Simulation summary

Mn3Pt2Fe3 [R-3m] was studied in hybrid DFT (HSE06) (remark: not the ground state), where its atomic volume equals 14.8 Å³/atom. Within DFT (r2SCAN), LaLuP2 [Imma] is found to have an atomic volume of 24.6 Å³/atom. Within MACE-MPA-0 (machine-learned potential), MgWCo4Ga2 [P4/mmm] is found to have an atomic volume of 12.7 Å³/atom. Cs2AuSb [Cmcm] was studied in r2SCAN+D3(BJ), where its atomic volume equals 41.2 Å³/atom. Within DFT (PBEsol), In4TeS3 [C2/m] (Cm order with 50% unlike pairs) (remark: doubtful: it relaxed to a cell whose proportions differ from the given one's by over 8%) is found to have an atomic volume of 25.2 Å³/atom. LiAgC2 [P-6m2] was studied in DFT (r2SCAN), where its atomic volume equals 16.4 Å³/atom. δ-GaSe [P63mc] was studied in PET-OMAD-S+D3(BJ) (machine-learned potential), where its atomic volume equals 22.9 Å³/atom. Measurements on it find a volume of 24.41 Å³/atom (diffraction). Within DFT (PBEsol), CsRbIrCl4Br2 [I-4m2] (+2.4% biaxial strain in the (001) plane) is found to have an atomic volume of 29.5 Å³/atom. Within HSE06+D3, Ge2H8N2 [P2_1/c] (at 2 GPa) is found to have an atomic volume of 9.7 Å³/atom. Within DFT (PBEsol), SnGeTe2 [P4/mmm] is found to have an atomic volume of 28.4 Å³/atom. Within DFT (LDA), Ge2SeTe [Cm] is found to have an atomic volume of 23.5 Å³/atom. Within DFT (PBEsol), Mg2Hg2Zn3CuS8 [Pm] is found to have an atomic volume of 21.1 Å³/atom.